HSE06 gives the Sb_Cr defect in BCr2 (I4/mcm) (1 in 16) a substitution energy of 2.18 eV.
r2SCAN gives BiNbTi6 (Amm2) an electronic DOS in a window of about ±0.4 eV centered on the Fermi energy of 1.125 states/eV per atom.
SevenNet-0 (machine-learned potential) gives N substituting for O (site 2 of 3) in HfTi3O8 (Immm) (1 in 32) a substitution energy of 4.42 eV.
r²SCAN+rVV10 predicts that a neutral Ti vacancy (site 3 of 3) in Ti5Pt3Ni2Ge5 (C2) (30-atom cell, from the pure elements) (remark: doubtful: it includes the strain energy of another functional's geometry) has an E_f of 4.51 eV.
r2SCAN predicts that Ga2InP2Sb (Cm) has a hole eff. mass (directional harmonic avg.) of 0.141 m₀.
PBEsol predicts that the Ga_Ge defect in GeLi2S4Sn (Cm) (1 in 4) has a substitution energy of 0.08 eV.
HSE06 gives W substituting for Ta in CaTaNO2 (I4/mcm) (1 in 8) (remark: doubtful: a missing or small moment may come from starting with too little spin, or none) a calculated maximum gap around the Fermi energy of 1.838 eV, a net spin magnetisation per cell of 0.000 μB and a largest local spin magnetic moment μ_spin of 0.000 μB. When undoped CaTaNO2 (orthorhombic perovskite, Pnma) is measured, the band gap is 2.4 eV (powder, diffuse reflectance).
LDA predicts that the Te_Br defect (site 1 of 2) in Br3Cs4H (Cmmm) (5.56% Te) has a calculated maximum gap around the Fermi energy of 2.662 eV and a calculated energy separation between the highest filled and lowest empty states of 0.000 eV.
PBEsol gives CN2NbZr2 (I4/mmm) a C33 of 557.6 GPa, a C44 of 136.5 GPa, a VRH Poisson's ratio of 0.238, a longitudinal wave velocity of the polycrystalline aggregate of 8.256 km s⁻¹, a speed of sound (shear waves, polycrystal) of 4.839 km s⁻¹ and a Debye temperature from elastic constants of 706.1 K.
PET-OMat-S (machine-learned potential) predicts that CoFeMnPt (P4mm) has a bulk modulus K of 156 GPa.
PBEsol gives tetragonal double perovskite AgAuCl6Cs2 an atomic volume of 28.4 Å^3/atom. Measurements on it find a volume of 29.98 Å³/atom (diffraction).
TASK gives the (110) surface of Ti2NbCN2 (I4mm) (10.7 Å film) a work function of 2.44 eV.